According to GFN1-xTB (tight binding), beta-Si₃N₄ [P6₃/m, No. 176] (-2% uniaxial strain along [1-100]) has a volume per atom of 11 Å3/atom. Measurements on unstrained Si3N4 (P63/m) find a volume of 10.39 Å³/atom (150 K, diffraction).